With MACE-MPA-0 (machine-learned potential), we obtain for HfRu2IrO8 (space group C2/m) a cell volume per atom of 11.4 Å³ per atom.

Calculations on α-cristobalite-like carbon dioxide (at 4 GPa) with DFT-PBEsol yield a cell volume per atom of 7.4 Å³ per atom. Experiment gives CO2 (Pa-3) at ambient pressure a volume of 14.82 Å³/atom (150 K, diffraction).